First-principles data

BaZnPb₂ [I4/mmm, No. 139], +0.5% strain applied along the [110] axis by r2SCAN => volume 30.1 Å³ per atom
Y₄Au₃Zn [P4/mmm, No. 123], biaxially strained by -3% in the (001) plane by HSE06 (remark: doubtful) => energy relative to the unstrained cell 19.35 meV/atom
CaMg5InGa [C2/c] by HSE06 => calculated band gap 0.00 eV
CrCoPd₆ [P4/mmm, No. 123] by HSE06 (remark: not the ground state) => calculated band gap 0.00 eV
PbCdSe2 [P63mc], -3% uniaxial strain along [11-20] by LDA => hole mass (harmonic mean over directions) 1.056 m_e, energy relative to the unstrained cell 2.218 meV/atom, uniaxial stress, positive in tension -0.870 GPa
PbSn4Se5 [C2/m], +2.4% biaxial strain in the (001) plane by GAM => energy relative to the unstrained cell 8.028 meV/atom, mean in-plane stress, positive in tension 1.706 GPa
MgCdCoAs2O8 [P1] by PBEsol => volume 12.7 Å³ per atom
SrTaO3 [I4/mcm] by MS0 => density of states within about 0.4 eV of the Fermi level 0.234 states/eV per atom
Ga₂S₃ [I4₁md, No. 109], +1% strain applied along the [001] axis by PBEsol+D3 => calculated band gap 2.61 eV [experiment: unstrained Ga2S3 (α): band gap 3.42 eV (77 K, transmission and reflectivity)]
Cu₂NiSn [P4/mmm, No. 123] by RPA@PBEsol (remark: doubtful: it includes the strain energy of another functional's geometry) => formation energy -0.09 eV per atom [experiment: Cu2NiSn (alloy, Fm-3m): formation enthalpy -56.39 kJ/mol (298 K, tin solution drop calorimetry)]
In3Al2N3Sb2 [Imm2] by WC (remark: doubtful: it includes the strain energy of another functional's geometry) => formation energy -0.12 eV per atom
Sc2TaNbO8 [P2] by r2SCAN => mean distance from the Sc site to its 8 nearest neighbours 2.393 Å
Ga7AsSb6 [I-4m2], on the lattice of In7AsSb6 by HISS+SOC (remark: doubtful: the gap is so narrow that the bands may be crossed or inverted) => calculated smallest direct gap 0.055 eV
MgMo5Te8 [F-43m] by vdW-DF3-opt1 => volume 26.6 Å³ per atom
CaGe₃Te₄ [Pm, No. 6] by MACE-MPA-0 (machine-learned potential) => formation energy -0.45 eV per atom
CTe₂ [Pbcn, No. 60] by TASK (remark: doubtful) => mean electron effective mass 0.90 electron masses
Ba4Mg4AsP3O2 [Amm2], -3% biaxial strain in the (010) plane by HSE06 => volume 21.4 Å³ per atom
TiPt₃SiGe [P6̄m2, No. 187] by PBEsol => formation energy -0.44 eV per atom
MgCu₂SnTe₄ [I4̄2m, No. 121] by r2SCANh => volume 29.8 Å³ per atom
D022 Pd₃In by HSE06 => bulk modulus 153 GPa
AgGaSO [Pc, No. 7], P1 configuration, 50% heteroatomic pairs by B1WC => calculated band gap 1.49 eV
Po [P3₂21, No. 154] by PET-MAD-S 1.6 (machine-learned potential) => volume 37.9 Å³ per atom [experiment: Po (Pm-3m): volume 37.43 Å³/atom (283 K, diffraction)]
Sn2PbBi2 [I4/mmm] by HSE06 => formation energy 0.16 eV per atom
CoCu₅Al [I4mm, No. 107] by r2SCAN => density of states within about 0.2 eV of the Fermi level 0.362 states/eV per atom, spin polarisation near the Fermi level -22.91 %, largest spin moment on one atom 1.872 μB
V2WNb2 [R-3m], on the lattice of V2WMn2 by LDA => density of states within about 0.2 eV of the Fermi level 0.937 states/eV per atom
Co₃BSn [Pm3̄m, No. 221] by LAK => calculated band gap 0.00 eV
Zr3TiSb4 [P-6m2], P-6m2 order with 0% unlike pairs by r2SCAN => volume 24.2 Å³ per atom
Li2InAsI6 [R-3] by PBE0 => volume 37.2 Å³ per atom
ZrCo₇ [P6̄m2, No. 187] by MACE-MPA-0 (machine-learned potential) (remark: without LO-TO splitting) => highest zone-center phonon frequency 256 cm⁻¹
Ni3In2Se2 [R-3m], +1% uniaxial strain along [1-100], other dimensions held by PBEsol => density of states within about 0.2 eV of the Fermi level 0.543 states/eV per atom, energy relative to the unstrained cell 0.618 meV/atom, uniaxial stress, positive in tension 1.284 GPa
C12H10Br2ZnN2O4 [P-1] by rVV10 (remark: without LO-TO splitting) => highest zone-center phonon frequency 3125 cm⁻¹
In₅P₂As₃ [I4̄m2, No. 119] by PBEsol => volume 27.1 Å³ per atom